## Sc$_5$ZrAu$_4$ (P4/mmm, no. 123)
OFR2 results
mean density of states in a window of roughly ±0.4 eV centred on E$_F$: 0.903 states/eV per atom

## Zr$_4$PtCu (P4/mmm, no. 123), Au-on-Pt substitution, 1 in 4
DFT-PBEsol results
mean density of states in a window of roughly ±0.4 eV centred on E$_F$: 0.730 states/eV per atom

## Zr$_4$Ti$_3$N$_7$ (P$\bar{1}$, no. 2), neutral vacant Ti site (site 2 of 2), 28-atom cell
DFT-r2SCAN results
mean density of states in a window of roughly ±0.4 eV centred on E$_F$: 0.308 states/eV per atom

## neptunium nitride (Fm$\bar{3}$m, no. 225)
DFT-r2SCAN results
mean density of states in a window of roughly ±0.4 eV centred on E$_F$: 1.326 states/eV per atom
spin polarisation in the vicinity of the Fermi level: 62.65 %
largest local magnetic moment (spin contribution): 3.289 μB
experimental value: ordered moment 1.4 μB (polycrystal, for Np)

## ordered Zr$_{0.5}$Ti$_{0.5}$Se$_2$ (C2/m, no. 12)
r2SCAN+D3(BJ) results
remark: doubtful: the average over energy may be far from the value at the Fermi level itself, and can even change the other way
mean density of states in a window of roughly ±0.4 eV centred on E$_F$: 0.177 states/eV per atom

## SrCa$_2$Ag$_9$ (C2/m, no. 12)
OFR2 results
mean density of states in a window of roughly ±0.4 eV centred on E$_F$: 0.413 states/eV per atom

## Sc$_2$SbBi (R$\bar{3}$m, no. 166)
WC results
mean density of states in a window of roughly ±0.4 eV centred on E$_F$: 0.223 states/eV per atom

## Ti$_5$Ru$_6$Sb (Immm, no. 71), neutral vacant Ti site (site 3 of 3), 24-atom cell
DFT-PBEsol results
remark: doubtful: the average over energy may be far from the value at the Fermi level itself, and can even change the other way
mean density of states in a window of roughly ±0.4 eV centred on E$_F$: 0.451 states/eV per atom

## InCu$_5$ (Pm, no. 6)
optPBE-vdW results
mean density of states in a window of roughly ±0.4 eV centred on E$_F$: 0.307 states/eV per atom

## YFe2AsP (Fmm2)
DFT (LDA) results
mean density of states in a window of roughly ±0.4 eV centred on E$_F$: 0.597 states/eV per atom

## Ru7IrSi8 (Fmmm), neutral Ir-on-Si antisite (next to 8 Ru), 32-atom cell
DFT-PBEsol results
remark: doubtful
mean density of states in a window of roughly ±0.4 eV centred on E$_F$: 0.412 states/eV per atom

## YPdAu4 (R3m), Li substituting for Au (6-fold site), 1 in 16
r2SCAN+SOC results
mean density of states in a window of roughly ±0.4 eV centred on E$_F$: 0.387 states/eV per atom